First-principles data

When Sc2NiSb2 in Pn-3m, cubic is calculated with r2SCAN, the D_calc is 5.94 g/cc, the atomization energy per atom is 4.45 eV/atom and the electronic DOS g(E_F) is 0.23 per eV per atom.

We ran HSE06 on α-BiB3O6 in C2 and found that its computed band gap E_g is 5.23 eV. In experiments on it, the band gap is 4.55 eV (single crystal).

We ran r2SCAN on LaPtSi in I41md, tetragonal and found that its D_calc is 9.02 g/cc, its E_compound − E_competing phases is -79 meV/atom, its atomization energy per atom is 6.01 eV/atom and its electronic DOS g(E_F) is 0.63 per eV per atom.

We ran r2SCAN on KLi2P in Fm-3m, cubic and found that its magnetic moment is 0.00 μB per atom.

When Fe(OH)Cl in Cmc21, orthorhombic is calculated with r2SCAN, the formation energy is -1.13 eV/atom.

When Na2S in C2/c, monoclinic is calculated with r2SCAN, the formation energy is -1.18 eV/atom. Experiment gives Na2S (cubic, Fm-3m) a formation enthalpy of -372 kJ/mol (298 K).

When LiBaRhF6 in F-43m is calculated with r2SCAN, the cell volume per atom is 14.1 Å³ per atom.

We ran r²SCAN+U on NiPdPt2O6 in Cmmm, orthorhombic and found that its cell volume per atom is 11.1 Å³ per atom.

When TaIr3Ge4 in Pm, monoclinic (spin-paired calculation) is calculated with r2SCAN, the D_calc is 13.47 g/cc, the atomization energy per atom is 5.88 eV/atom and the electronic DOS g(E_F) is 0.492 per eV per atom.

We ran PBE on CaUAu4Ga4 in P4mm, tetragonal and found that its magnetic moment is 0.00 μB per atom.

We ran r2SCAN on NaHgIn4 in Pmmm, orthorhombic and found that its magnetic moment is 0.00 μB per atom.

When NiMnIn2O6 in P21/c, monoclinic is calculated with r²SCAN+U, the magnetic moment is 0.50 μB per atom.

When ScFe2Ga in Fm-3m is calculated with PBE, the formation energy is -0.13 eV/atom.

We ran r²SCAN+rVV10 on CaBeSi in P63/mmc, hexagonal and found that its cell volume per atom is 18.9 Å³ per atom.

We ran r2SCAN on LiMn3O4 in Cmmm, orthorhombic and found that its computed band gap E_g is 0.00 eV.

When NiFeF5 in P-1, triclinic is calculated with HSE06, the computed band gap E_g is 4.22 eV.

When SbSBr in R-3m is calculated with rev-vdW-DF2, the cell volume per atom is 28.2 Å³ per atom. In experiments on SbSBr (Pnma), the volume is 26.75 Å³/atom (diffraction).

When Cu3InSnSe5 in Cm, monoclinic is calculated with r²SCAN+rVV10, the D_calc is 5.78 g/cc, the E_compound − E_competing phases is 32 meV/atom, the atomization energy per atom is 3.59 eV/atom and the electronic DOS g(E_F) is 0.10 per eV per atom.

When Lu2Cr2O7 in P41212, tetragonal is calculated with r²SCAN+U, the D_calc is 6.74 g/cc and the E_compound − E_competing phases is 85 meV/atom.

When CuMg2O3 in C2/c is calculated with r2SCAN, the cell volume per atom is 9.4 Å³ per atom.

When Au(AsF6)F2 in P-1, triclinic is calculated with r²SCAN+D4, the E_latt is 126.4 kJ mol⁻¹.

When Al2CO in Pna21, orthorhombic is calculated with r2SCAN, the D_calc is 3.06 g/cc, the E_compound − E_competing phases is 81 meV/atom and the atomization energy per atom is 5.84 eV/atom. In experiments on Al2CO (wurtzite type, P63mc), the density is 3.09 g/cm³ (X-ray density, x-ray diffraction).

When CsCuCl3 in P-3 is calculated with r²SCAN+rVV10, the formation energy is -1.35 eV/atom.

We ran r²SCAN+rVV10 on TlPrHgTe3 in R3m, rhombohedral and found that its K_0 is 36 GPa.